Computed values

Formula & Symmetry & Case & measured & Functional & Remark & Result \\
\hline
ordered Sn0.5Ge0.5Se & P2_1/c, #14 & - & - & HSE06 hybrid DFT & - & calculated widest band gap in the vicinity of the Fermi level 1.263 eV; calculated energy of the lowest unoccupied state relative to the highest occupied state 1.263 eV \\
tin tantalum niobium oxide SnTaNbO6 & Cm, #8 & neutral missing oxygen atom (site 6 of 6), 27 atoms per supercell & - & DFT-LDA & doubtful & calculated widest band gap in the vicinity of the Fermi level 0.905 eV \\
ordered In0.875Al0.125P & Fmm2, #42 & neutral missing indium atom (site 3 of 3), 32 atoms per supercell & - & DFT (PBEsol) & - & calculated widest band gap in the vicinity of the Fermi level 0.768 eV; calculated energy of the lowest unoccupied state relative to the highest occupied state 0.000 eV \\
akimotoite (magnesium metasilicate) & R-3, #148 & silicon-site gold, 1 in every 8 substituted & undoped MgSiO3 (enstatite, Pbca): band gap 8.8 eV (300 K, normal-incidence specular reflectance) & HSE06 hybrid DFT & - & calculated widest band gap in the vicinity of the Fermi level 2.905 eV; calculated energy of the lowest unoccupied state relative to the highest occupied state 2.225 eV; total magnetization of the cell 1 μ_B; maximum local spin moment 0.391 μ_B \\
ordered Ba0.75Sr0.25O & Cmmm, #65 & oxygen-site sulfur (next to 4 Ba and 2 Sr), dopant: S, 12.5% & - & r2SCAN meta-GGA & - & calculated widest band gap in the vicinity of the Fermi level 2.457 eV; calculated energy of the lowest unoccupied state relative to the highest occupied state 2.457 eV \\
P & Amm2 & neutral P vacancy (site 3 of 4), 24-atom cell & undoped P (black phosphorus): band gap 0.3 eV (multilayer) & HSE06+D3(BJ) & - & calculated widest band gap in the vicinity of the Fermi level 0.601 eV; calculated energy of the lowest unoccupied state relative to the highest occupied state 0.577 eV; total magnetization of the cell 1 μ_B; maximum local spin moment 0.280 μ_B \\
strontium manganese fluoride SrMn2F6 & C2/m, #12 & manganese-site chromium, 1 in every 8 substituted & - & DD-RSH-CAM & not the ground state & calculated widest band gap in the vicinity of the Fermi level 7.663 eV; calculated energy of the lowest unoccupied state relative to the highest occupied state 7.663 eV; total magnetization of the cell 39 μ_B; maximum local spin moment 4.516 μ_B \\
barium hafnium oxide BaHf2O5 & C2/m, #12 & barium-site lead (12-fold site), 1 in every 6 substituted & - & r2SCAN+SOC & - & calculated widest band gap in the vicinity of the Fermi level 4.069 eV; calculated energy of the lowest unoccupied state relative to the highest occupied state 4.069 eV \\
In3Ga3S2Te4 & Cm, #8 & gallium-site lead (site 2 of 3), 1 in every 9 substituted & - & HSE06+D3(BJ) & - & calculated widest band gap in the vicinity of the Fermi level 0.923 eV; calculated energy of the lowest unoccupied state relative to the highest occupied state 0.000 eV \\
fergusonite yttrium tantalate & C2/c, #15 & - & optical gap 5.0 eV (single crystal, absorption edge from Tauc plots of polarized transmittance) & evGW0@r2SCAN & - & calculated widest band gap in the vicinity of the Fermi level 6.237 eV; calculated energy of the lowest unoccupied state relative to the highest occupied state 6.237 eV \\
sodium thallium manganese chloride NaTl2MnCl6 & I4/m, #87 & sodium-site cadmium, 1 in every 5 substituted & - & HSE06 hybrid DFT & - & calculated widest band gap in the vicinity of the Fermi level 1.933 eV; calculated energy of the lowest unoccupied state relative to the highest occupied state 0.000 eV; total magnetization of the cell 21 μ_B; maximum local spin moment 4.070 μ_B \\
stannite copper zinc tin sulfide & - & zinc-site hafnium, 1 in every 4 substituted & - & HSE06 hybrid DFT & - & calculated widest band gap in the vicinity of the Fermi level 0.429 eV; calculated energy of the lowest unoccupied state relative to the highest occupied state 0.000 eV \\